Calculated properties

cubic dititanium carbide
functional: GGA-PBEsol
a-axis length: 8.550 Å
measured: a = 8.6 Å (ordered carbon vacancies, 33 at.% C)

beta-Si3N4 (P63/m)
functional: GGA-PBE
a-axis length: 7.665 Å
length of lattice vector c: 2.927 Å
measured: a = 7.595, c = 2.902 Å (β, X-ray diffraction)

Hf2Ti2CN3 (Pmm2)
functional: GGA-PBE
a-axis length: 3.137 Å
b: 4.458 Å
length of lattice vector c: 6.255 Å

AgFeC2O6 (R-3)
functional: GGA-PBE
remark: not the ground state
a-axis length: 4.842 Å
length of lattice vector c: 16.67 Å

Pb6SeTe5 (P2/m)
functional: GGA-PBEsol
a-axis length: 7.811 Å
b: 4.510 Å
length of lattice vector c: 11.05 Å

NbWSi4 (C2/m)
functional: GGA-PBE
a-axis length: 8.677 Å
b: 3.256 Å
length of lattice vector c: 6.521 Å
mass per unit volume: 7.563 g/cc
average distance from each atom to its closest neighbor: 2.653 Å
cell angle beta (conventional cell): 112.0 degrees

ecandrewsite (zinc metatitanate), vanadium-for-titanium substitution, 1 in every 8 substituted
functional: r²SCAN
a-axis length: 5.063 Å
length of lattice vector c: 13.87 Å
average bond length at the dopant site (6 nearest neighbors): 1.951 Å
ΔV_atom/V_atom: -0.363 %

AgAlSSe (Cc)
functional: GGA-PBE
a-axis length: 8.318 Å
b: 8.331 Å
length of lattice vector c: 6.759 Å
mass per unit volume: 4.365 g/cc
average distance from each atom to its closest neighbor: 2.386 Å
cell angle beta (conventional cell): 127.0 degrees

InGaNAs (P3m1)
functional: GGA-PBE
a-axis length: 3.807 Å
length of lattice vector c: 6.271 Å
mass per unit volume: 5.769 g/cc
average distance from each atom to its closest neighbor: 2.159 Å
minimum nearest-neighbour distance: 1.969 Å

alpha-Ga2O3 (R-3c), Gd substituting for Ga, 1 in 16
functional: GGA-PBEsol
a-axis length: 5.069 Å
length of lattice vector c: 13.52 Å
average bond length at the dopant site (6 nearest neighbors): 2.252 Å
ΔV_atom/V_atom: 3.012 %

WMoS2Se2 (Cm)
functional: r²SCAN+D3(BJ)
a-axis length: 12.78 Å
b: 3.235 Å
length of lattice vector c: 5.605 Å

B2 AuZn, point defect In_Zn, 1 in every 16 substituted
functional: GGA-PBE
a-axis length: 3.205 Å
average bond length at the dopant site (8 nearest neighbors): 2.868 Å
ΔV_atom/V_atom: 1.775 %

CdO (Fm-3m)
functional: GGA-PBEsol
a-axis length: 4.707 Å
mass per unit volume: 8.178 g/cc
average distance from each atom to its closest neighbor: 2.354 Å
minimum nearest-neighbour distance: 2.354 Å
measured: a = 4.695 Å (cubic), density 8.2 g/cm³ (rock-salt)

nickel monoaluminide (NiAl) (R-3m)
functional: GGA-PBEsol
a-axis length: 4.047 Å
length of lattice vector c: 4.961 Å
mass per unit volume: 6.065 g/cc
average distance from each atom to its closest neighbor: 2.479 Å
Ni–neighbour distance averaged over the 8 closest atoms: 2.479 Å
measured: NiAl (B2, Pm-3m): density 5.9 g/cm³

ScAlN2 (Cm)
functional: r²SCAN
a-axis length: 5.853 Å
b: 10.08 Å
length of lattice vector c: 4.928 Å
mass per unit volume: 3.425 g/cc
average distance from each atom to its closest neighbor: 1.936 Å
cell angle beta (conventional cell): 90.04 degrees

Ag2PdSn (Pmmn)
functional: LDA
a-axis length: 4.633 Å
b: 5.582 Å
length of lattice vector c: 5.154 Å
mass per unit volume: 10.98 g/cc
average distance from each atom to its closest neighbor: 2.768 Å
minimum nearest-neighbour distance: 2.763 Å

alpha-SnO (P4/nmm)
functional: PBE+D3(BJ)
a-axis length: 3.838 Å
length of lattice vector c: 4.746 Å
mass per unit volume: 6.401 g/cc
average distance from each atom to its closest neighbor: 2.243 Å
average layer spacing d_avg: 4.746 Å
measured: a = 3.8, c = 4.84 Å, density 6.45 g/cm³ (tP4)

ThAgPO (P4/nmm)
functional: r²SCAN
a-axis length: 3.973 Å
length of lattice vector c: 8.842 Å
mass per unit volume: 9.206 g/cc
average distance from each atom to its closest neighbor: 2.535 Å
minimum nearest-neighbour distance: 2.405 Å
measured: a = 3.966, c = 8.786 Å

tetragonal hafnia, point defect Nb_Hf, 1 in every 8 substituted
functional: GGA-PBE
a-axis length: 3.589 Å
length of lattice vector c: 5.204 Å
average bond length at the dopant site (4 nearest neighbors): 2.014 Å
ΔV_atom/V_atom: -0.495 %

HfZrNbN3 (I4mm)
functional: r²SCAN
a-axis length: 3.178 Å
length of lattice vector c: 13.64 Å

HfPtS2Se2 (Pm)
functional: rev-vdW-DF2
a-axis length: 5.923 Å
b: 3.663 Å
length of lattice vector c: 5.978 Å
mass per unit volume: 7.626 g/cc
average distance from each atom to its closest neighbor: 2.488 Å
cell angle beta (conventional cell): 90.56 degrees

B2 AlRh (Pm-3m), point defect Pt_Rh, 12.5% Pt doping
functional: GGA-PBEsol
a-axis length: 2.984 Å
average bond length at the dopant site (8 nearest neighbors): 2.603 Å
ΔV_atom/V_atom: 1.188 %

TaNb3P4 (Cm), Mo substituting for Nb (site 1 of 3), 16.7% Mo
functional: GGA-PBEsol
a-axis length: 11.69 Å
b: 3.313 Å
length of lattice vector c: 6.603 Å
average bond length at the dopant site (6 nearest neighbors): 2.488 Å
ΔV_atom/V_atom: -1.327 %

In5P4Sb (I-4m2), point defect Mg_In (site 3 of 3), 20% Mg doping
functional: GGA-PBEsol
a-axis length: 4.132 Å
length of lattice vector c: 31.43 Å
average bond length at the dopant site (4 nearest neighbors): 2.560 Å
ΔV_atom/V_atom: -0.925 %